[HSE06 hybrid DFT] trinickel tellurate (R3, #146), AFM, alternating (10-10) planes: calculated band gap E_g = 2.97 eV; vs observed: Ni3TeO6 (R3): optical gap = 2.6 eV (roughly, the onset of strong interband transitions, at 4.2 and 300 K, from optical transmittance, on a single crystal)
[LDA+U] BaCu2O2 (I41/amd, #141), -1.5% isotropic strain within the (100) plane: reciprocal of the direction-averaged inverse hole effective mass = 0.796 m_0, energy relative to the unstrained structure = 4.218 meV atom⁻¹, average in-plane stress (tensile positive) = -2.984 GPa
[RPBE] rock salt chromium(III) nitride (Fm-3m, #225) (remark: not the ground state): net magnetic moment μ = 1.33 μB per atom
[mBJ] BaPbSn2O6 (P4/mmm): calculated lowest direct bandgap = 3.539 eV
[PBE0] ordered Mg0.5Zn0.5O (R3m, #160): calculated lowest direct bandgap = 4.080 eV; vs observed: Mg0.5Zn0.5O (alloy, P63mc): band gap = 4.5 eV (film)
[DFT-LDA] PbBi2SnO6 (R3, #146), +2% biaxial (10-10) strain at constant perpendicular cell length (remark: doubtful: the k-points may have missed a band edge, or a crossing of bands): effective mass of electrons = 0.90 m_0
[HSE06@PBE] wurtzite beryllium telluride, -2.25% biaxial (0001) strain at constant perpendicular cell length (remark: doubtful: the step to a band edge, which was taken from another method's bands, may not hold here): calculated band gap E_g = 2.52 eV; vs observed: unstrained BeTe (F-43m): band gap = 2.8 eV
[rev-vdW-DF2] ordered Ge0.75Si0.25O2 (R-3, #148): calculated band gap E_g = 1.57 eV